{"formula": "PdNi2", "sg": "P-3m1, no. 164", "xc": "r²SCAN", "remark": "doubtful: it includes the strain energy of another functional's geometry", "formation energy per atom [eV per atom]": 0.08}
{"formula": "ZrTi3Si4", "sg": "Pmm2", "xc": "TPSS", "remark": "doubtful: it includes the strain energy of another functional's geometry", "formation energy per atom [eV per atom]": -0.57}
{"formula": "NbTe2", "sg": "Pa-3", "xc": "PET-OMAD-S (machine-learned potential)", "remark": "doubtful: it includes the strain energy of another functional's geometry", "formation energy per atom [eV per atom]": -0.06}
{"formula": "CaTiO3", "sg": "P4mm", "xc": "GGA-PBEsol", "remark": "doubtful: it relaxed to a cell whose proportions differ from the given one's by over 8%", "formation energy per atom [eV per atom]": -3.18, "observed": "CaTiO3 (Pnma): formation enthalpy = -1660.6 kJ/mol (298 K)"}
{"formula": "HfSiC2", "sg": "R3m", "xc": "rSCAN", "remark": "doubtful: it includes the strain energy of another functional's geometry", "formation energy per atom [eV per atom]": -0.13}
{"formula": "HgAl5", "sg": "P-6m2, no. 187", "xc": "r²SCAN", "formation energy per atom [eV per atom]": 0.15}
{"formula": "AuAlSe2", "sg": "P63/mmc", "xc": "GGA-PBE", "formation energy per atom [eV per atom]": -0.53}
{"formula": "ZrTa2C3", "sg": "C2/m, no. 12", "case": "ordered C2/m structure", "xc": "LDA", "formation energy per atom [eV per atom]": -0.86}
{"formula": "Ag3Sb", "sg": "Pmm2", "xc": "LDA", "formation energy per atom [eV per atom]": 0.10, "observed": "formation enthalpy = 0.841 kJ/mol (298.15 K, solid-state galvanic cell)"}
{"formula": "HfZr2TiSe8", "sg": "Amm2", "xc": "SevenNet-l3i5 (machine-learned potential)", "formation energy per atom [eV per atom]": -1.15}
{"formula": "NaLaTi2O6", "sg": "I-42m", "xc": "r²SCAN", "formation energy per atom [eV per atom]": -3.37}
{"formula": "ordered Sn1.5Si0.5C3", "sg": "R3m, no. 160", "xc": "PET-OMAD-S (machine-learned potential)", "formation energy per atom [eV per atom]": 1.36}
{"formula": "Ti3Pd3GeSi2", "sg": "P-62m", "xc": "RPBE", "remark": "doubtful: it includes the strain energy of another functional's geometry", "formation energy per atom [eV per atom]": -0.67}
{"formula": "CaZnAsI", "sg": "R3m", "xc": "GGA-PBE", "formation energy per atom [eV per atom]": -0.96}
{"formula": "InS", "sg": "P63/mmc", "case": "started as NiAs type", "xc": "PET-OMat-S (machine-learned potential)", "remark": "doubtful: it includes the strain energy of another functional's geometry", "formation energy per atom [eV per atom]": -0.33, "observed": "InS (Pnnm): formation enthalpy = -33 kcal/mol, or -0.716 eV/atom (298 K)"}
{"formula": "GaSbP2", "sg": "Ima2", "xc": "PET-MAD-S 1.6 (machine-learned potential)", "formation energy per atom [eV per atom]": -0.09}